compound	space group	system	lab value	method	remark	result
In<sub>3</sub>Se<sub>2</sub>S	-	two-dimensional (2D) nanosheet, +0.5% in-plane biaxial strain	-	HSE06@PBE	-	computed band gap 2.21 eV
NiSi2	I4/mmm	-	NiSi2 (Fm-3m): volume 13.17 Å³/atom (diffraction)	GGA-PBEsol	-	volume 12.5 A^3/atom
Bi1 La1 O6 Sc2	R32	-	-	GGA-PBEsol	-	formation enthalpy -2.97 eV/atom
IrCo<sub>2</sub>Si<sub>6</sub>	Immm	-	-	GGA-PBE	-	formation enthalpy -0.47 eV/atom
fcc Pt	-	-	volume 15.09 Å³/atom (diffraction)	GGA-PBEsol	-	volume 15.0 A^3/atom
RbAu<sub>5</sub>	P6/mmm	constrained to the BaAu<sub>5</sub> lattice	-	MACE-MPA-0 (machine-learned potential)	without LO-TO splitting	ω<sub>max</sub>(Γ) 141 cm⁻¹
SnPbSSe	P3m1	-	-	rev-vdW-DF2	-	formation enthalpy -0.41 eV/atom
2H-AgAlO<sub>2</sub>	-	pressure: 8 GPa	-	HSE06 hybrid DFT	-	computed minimum direct band gap 4.136 eV
ScTaC2	Fd-3m	-	-	GGA-PBEsol	-	formation enthalpy -0.77 eV/atom
ordered In<sub>0.75</sub>Al<sub>0.25</sub>N	P3m1	-	-	GW (G₀W₀@PBEsol)	-	computed minimum direct band gap 0.617 eV
AgSn<sub>2</sub>	P6/mmm	-	-	GGA-PBE	-	formation enthalpy 0.17 eV/atom
FeO	I-4m2	-	FeO (Fm-3m): ordered moment 4.03 μB (for Fe, for the composition Fe₀.₉₉O, at 8 K, by neutron diffraction, on a powder)	PBEsol+U	-	DOS within ~0.4 eV of E<sub>F</sub> 0.847 states/eV per atom; maximum atom-resolved spin moment 3.555 μ_B
NaLiSb2F12	R-3m	+0.8% biaxial strain in the (10-10) plane	-	RPBE	-	energy difference ΔE with respect to the unstrained lattice 0.230 meV/atom; mean in-plane stress σ<sub>∥</sub> (positive = tensile) 0.229 GPa
ordered Cd<sub>0.2</sub>Zn<sub>0.8</sub>O	R3m	-	-	SevenNet-0 (machine-learned potential)	-	modulus of rigidity (Hill average) 30.54 GPa; E<sub>Hill</sub> 84.46 GPa; second-order elastic constant C<sub>11</sub> 170.9 GPa; second-order elastic constant C<sub>12</sub> 92.70 GPa; second-order elastic constant C<sub>13</sub> 86.54 GPa; second-order elastic constant C<sub>33</sub> 208.0 GPa
TiGe	P6<sub>3</sub>/mmc	initially wurtzite	-	WC	doubtful: it includes the strain energy of another functional's geometry	relative energy vs. the P63/mmc polymorph 0.40 meV/atom
wurtzite ZnSe	-	(0001) plane strained biaxially by +1.5%	-	rSCAN	-	energy difference ΔE with respect to the unstrained lattice 3.731 meV/atom; mean in-plane stress σ<sub>∥</sub> (positive = tensile) 1.973 GPa
ordered HfGe<sub>0.5</sub>Si<sub>0.5</sub>O<sub>4</sub>	Cmm2	-	-	GGA-PBEsol	-	formation enthalpy -2.77 eV/atom
cubic perovskite CaSnO<sub>3</sub>	Pm-3m	constrained to the PbSnO<sub>3</sub> lattice	-	GGA-PBEsol	-	computed minimum direct band gap 2.272 eV
Ni<sub>4</sub>TiSiO<sub>8</sub>	F-43m	constrained to the Ni<sub>4</sub>TiGeO<sub>8</sub> lattice	-	MACE-MPA-0 (machine-learned potential)	without LO-TO splitting	ω<sub>max</sub>(Γ) 724 cm⁻¹
CuAlTe<sub>2</sub>	-	two-dimensional (2D) nanosheet, uniaxially strained in-plane by +3%, normal to a shortest lattice vector	-	GLLB-SC	-	computed minimum direct band gap 1.867 eV
Sc2TeSe	R-3m	on the lattice of Bi2TeSe	-	GGA-PBEsol	-	DOS within ~0.2 eV of E<sub>F</sub> 1.024 states/eV per atom
ordered Ga<sub>0.5</sub>Al<sub>0.5</sub>P	P-4m2	uniaxial strain ε = -0.75% along [001]	-	GGA-PBEsol	-	lattice parameter a 3.868 angstrom; c-axis lattice parameter 5.411 angstrom; volumetric mass density 3.255 g/cm^3; mean nearest-neighbor separation 2.360 angstrom; minimum first-shell coordination distance d<sub>min</sub> of Al 2.361 angstrom; distance from Al to its farthest first-shell neighbor 2.361 angstrom
Al<sub>3</sub>PAs<sub>2</sub>	P3m1	constrained to the Ga<sub>3</sub>PAs<sub>2</sub> lattice	-	r2SCAN+D3(BJ)	-	directionally averaged hole effective mass (harmonic mean) 0.292 m₀
Cd<sub>7</sub>S<sub>3</sub>Se<sub>2</sub>Te<sub>2</sub>	Imm2	-	-	SevenNet-l3i5 (machine-learned potential)	-	volume 29.8 A^3/atom